Simulation summary

compound	symmetry	system	observed	functional	work function [eV]
Hf5N2	C2/c, no. 15	(22-1) surface plane	-	DFT (LDA)	4.1
Pt2Hf2Mg	P4/mbm, no. 127	(210) surface plane	-	DFT (r2SCAN)	3.9
OsReHf2	Fm-3m, no. 225	(311) surface plane	-	DFT (r2SCAN)	3.7
TmPt3Ga2	P63/mmc	(10-14) surface	-	DFT (r2SCAN)	4.3
AlPd6Nb	P4/mmm, no. 123	(112) surface plane	-	DFT (r2SCAN)	4.8
Bi2Ag3Cs2	R-3m, no. 166	(0001) surface plane	-	DFT (r2SCAN)	3.3
Li3Ga2	R-3m	(0001) surface	-	DFT (r2SCAN)	2.9
2H-TaS2	P63/mmc	(0001) surface	TaS2 (P63/mmc): work function 5.6 eV	r2SCAN+D4	6.1
Ru2Lu7Te2	Imm2, no. 44	(010) surface plane	-	DFT (r2SCAN)	3.8
ZnAu2Hf	Fm-3m, no. 225	(110) surface plane	-	DFT (r2SCAN)	4.4
Fe4Co5Ge	C2/m	(110) surface	-	DFT (r2SCAN)	4.5
BaAl11	I41/amd	(101) surface	-	DFT (r2SCAN)	3.6
rocksalt YAs	Fm-3m, no. 225	(100) surface plane	-	r2SCAN+rVV10	4.0
Pd13B2	P-1	(101) surface	-	DFT (r2SCAN)	4.8
YBa5O6	C2/m, no. 12	(001) surface plane	-	DFT (r2SCAN)	2.7
TiSc17B36	R-3m, no. 166	(01-12) surface plane	-	DFT (r2SCAN)	3.8
IrZrAs	Pnma, no. 62	(210) surface plane	-	DFT (r2SCAN)	4.1
CdPr3N	Pm-3m, no. 221	(110) surface plane	-	DFT (r2SCAN)	2.4
pyrite-type PdSe2	-	(100) surface plane	PdSe2 (puckered pentagonal layered, Pbca): work function 4.88 eV (film, 20 layers, Kelvin probe force microscopy)	DFT (r2SCAN)	5.0
Ti3P-type Nb3Si	P42/n	(110) surface	-	r2SCAN+rVV10	3.8
cubic NbBaO3	-	(100) surface plane	-	DFT (r2SCAN)	1.8
Nd5Ni2Sb	I4/mcm	(001) surface, no spin	-	DFT (r2SCAN)	3.6
Ti2VC2	R-3m	(01-18) surface	-	DFT (r2SCAN)	3.6
β′-RuNb	-	(112) surface plane	-	DFT (r2SCAN)	3.9
ZrTa3N6	P21/m	(20-1) surface	-	DFT (r2SCAN)	4.0
Al5Ba	P6/mmm, no. 191	(20-21) surface plane	-	r2SCAN+rVV10	3.2
Pt2ThGe2	P4/nmm, no. 129	(102) surface plane	-	DFT (r2SCAN)	4.2
Ru2Ta	Pnma, no. 62	(110) surface plane	-	DFT (r2SCAN)	4.2
Fe2CoGa	F-43m	(210) surface	-	DFT (r2SCAN)	4.3
Co2TiB4	Immm, no. 71	(114) surface plane, no spin	-	DFT (r2SCAN)	4.7
Tc2TaTi	Fm-3m, no. 225	(331) surface plane	-	DFT (r2SCAN)	4.2
Pr2Ir3Al	P63/mmc	(10-11) surface	-	DFT (r2SCAN)	2.9